When monoclinic Mg$_{5}$CdO$_{6}$ (C2/m) is calculated with DFT (PBE), the formation energy from the elements is -2.39 eV atom⁻¹. When thortveitite-type yttrium disilicate is calculated with hybrid DFT (HSE06), the calculated band gap E$_{g}$ is 6.66 eV. When InAgCl2 (R-3m) is calculated with DFT (PBE) (remark: doubtful: it includes the strain energy of another functional's geometry), the formation energy from the elements is -0.62 eV atom⁻¹. We ran rVV10 on trigonal GeBi$_{4}$Te$_{7}$ (P-3m1) and found that its volume per atom is 34.8 Å³ per atom. When WRuCuAl (Pmmm) (at 7.5 GPa) is calculated with DFT (PBE), the volume per atom is 13.8 Å³ per atom. We ran SCAN on L12 Fe$_{3}$Ge and found that its electronic DOS in a window of about ±0.2 eV centered on the Fermi energy is 0.428 states/eV per atom, its spin polarization ratio near the Fermi energy is 10.73 % and its max. atomic spin moment m$_{s}$ is 2.631 μB. In the lab, Fe3Ge (Pm-3m) shows an ordered moment of 2.2 μB (for Fe, magnetization and Mossbauer spectroscopy). We ran revPBE on alpha-quartz germanium dioxide (P3$_{2}$21) (remark: doubtful) and found that its hole conductivity effective mass (directional harmonic mean) is 4.798 m_e. When monoclinic Mn$_{2}$PBr (Cm) (uniaxial [100] strain of -1%) is calculated with HSEsol, the magnetic moment is 0.00 μB/atom. We ran CHGNet 0.3.0 (machine-learned potential) on tetragonal Ba$_{2}$MgCrO$_{6}$ (P4/mmm) and found that its volume per atom is 13.5 Å³ per atom. When Si5C3Ge2 (P3m1) is calculated with PET-MAD-S 1.6 (machine-learned potential), the lowest zone-centre optic mode frequency (negative when imaginary) is 29.26 cm-1. When a 2D sheet of ordered Sn$_{0.5}$Ge$_{0.5}$Se$_{0.5}$Te$_{0.5}$ (+0.8% in-plane uniaxial strain perpendicular to the shortest lattice vector) is calculated with DFT (PBEsol), the calculated E$_{g}$^dir is 0.749 eV. We ran PET-MAD-S 1.6 (machine-learned potential) on InB5As2Sb4 (P3m1) and found that its volume per atom is 18.7 Å³ per atom. When trigonal Zn$_{2}$NI (P3m1) is calculated with PBE+rVV10L, the volume per atom is 20.2 Å³ per atom. We ran DFT (PBEsol) on Bi2MnFeO6 (R3) (+1% biaxial strain in the (0001) plane) and found that its lattice constant a is 5.546 angstrom, its c-axis lattice parameter is 13.25 angstrom, its density is 8.819 g/cm³, its mean NN distance is 2.028 angstrom, its smallest first-neighbour distance of oxygen is 1.930 angstrom and its longest O bond length in the first coordination shell is 2.084 angstrom. When orthorhombic barium disilicide (Pnma) is calculated with HSE06@PBE, the calculated band gap E$_{g}$ is 1.16 eV. Experimentally, it has a band gap of 1.3 eV (orthorhombic BaSi2 type, 300 K, indirect). When rhombohedral InPbSe (R-3m) is calculated with MACE-MPA-0 (machine-learned potential) (remark: doubtful: it includes the strain energy of another functional's geometry), the formation energy from the elements is -0.17 eV atom⁻¹. When Ge2Si3 (C2/m) (+2.4% biaxial strain in the (001) plane, other dimensions held) is calculated with DFT (PBEsol), the hole conductivity effective mass (directional harmonic mean) is 0.144 m_e and the avg. in-plane stress (+ = tension) is 4.338 GPa. We ran rSCAN on orthorhombic ordered Hf$_{0.25}$Zr$_{0.75}$O$_{2}$ (Amm2) ((010) plane strained biaxially by -0.5%) and found that its electron effective mass m* is 0.87 m_e. We ran GW (G₀W₀@LDA) on cubic sodium iodide (Fm-3m) and found that its calculated band gap E$_{g}$ is 5.62 eV. In experiments on it, the band gap is 5.8 eV. We ran DFT (PBEsol) on CsRbClI (P4mm) (-1.2% biaxial strain in the (001) plane) (remark: without LO-TO splitting) and found that its maximum zone-center phonon frequency (no LO-TO splitting) is 99 cm-1. When tetragonal Pb$_{3}$SnSeTe$_{3}$ (P4/mmm) (+1% uniaxial deformation along [110], cell otherwise fixed) is calculated with DFT (PBEsol), the mean NN distance is 3.102 angstrom, the smallest first-neighbour distance of tellurium is 3.119 angstrom and the longest Te bond length in the first coordination shell is 3.266 angstrom. When monoclinic Ti$_{4}$CN$_{3}$ (C2/m) is calculated with DFT (PBE), the electronic DOS in a window of about ±0.2 eV centered on the Fermi energy is 0.363 states/eV per atom. When monoclinic Ge$_{9}$C (Cm) ((010) plane strained biaxially by +1.5%) is calculated with GFN1-xTB (tight binding), the volume per atom is 22.1 Å³ per atom. We ran HSE06@PBE on monoclinic GeZrO$_{4}$ (P2$_{1}$/m) (uniaxial [010] strain of -2%) and found that its calculated band gap E$_{g}$ is 5.42 eV. When spinel Sc$_{2}$CdS$_{4}$ is calculated with DFT (LDA), the density is 3.707 g/cm³, the mean NN distance is 2.494 angstrom, the lattice constant a is 10.58 angstrom and the average nearest-neighbor distance at the 6-coordinate Sc site is 2.544 angstrom. As measured, it has a = 10.733 Å (spinel). When Cd5SSe2Te2 (R3m) (+1% uniaxial strain along [0001]) is calculated with DFT (r2SCAN), the calculated band gap E$_{g}$ is 0.42 eV. When orthorhombic NbRuIrCo (Pmmm) is calculated with DFT (PBEsol), the electronic DOS in a window of about ±0.2 eV centered on the Fermi energy is 0.806 states/eV per atom and the ⟨v$_{F}$⟩ is 4.172 10⁵ m/s. We ran hybrid DFT (HSE06) on 2H-WSSe (+1.8% shear deformation between [0001] and [11-20]) and found that its calculated E$_{g}$^dir is 2.231 eV. Experiment gives WSSe (alloy, P63/mmc) an optical gap of 1.77 eV (1 layer, micro-photoluminescence peak). We ran DFT (PBEsol) on tetragonal ordered PbZr$_{0.5}$Ti$_{0.5}$O$_{3}$ (I4mm) ((001) plane strained biaxially by -0.8%) and found that its calculated band gap E$_{g}$ is 2.23 eV. When trigonal RhCuAl (P3m1) (P = 9 GPa) is calculated with DFT (r2SCAN), the electronic DOS in a window of about ±0.2 eV centered on the Fermi energy is 0.411 states/eV per atom and the ⟨v$_{F}$⟩ is 6.046 10⁵ m/s. When monoclinic NaHTeO$_{4}$ (P2$_{1}$/c) is calculated with SCAN, the electron effective mass m* is 0.55 m_e. When cubic perovskite potassium magnesium fluoride is calculated with PBEsol+D3(BJ) (remark: without LO-TO splitting), the maximum zone-center phonon frequency (no LO-TO splitting) is 498 cm-1. When KMgF3 (Pm-3m) is measured, the highest zone-centre phonon is 498 cm⁻¹ (cubic perovskite, highest of three infrared-active f1u modes, infrared absorption).